| Formula | Symmetry | Case | Functional | Cell volume per atom [A^3/atom] | experiment |
|---|---|---|---|---|---|
| orthorhombic NaMgLa2 | Pmm2, no. 25 | - | DFT-r2SCAN | 32.8 | - |
| cubic barium silicide | P4_332, no. 212 | +1% [001] uniaxial strain | vdW-DF3-opt2 | 25.4 | unstrained BaSi2 (P-3m1): volume 25.20 Å³/atom (diffraction) |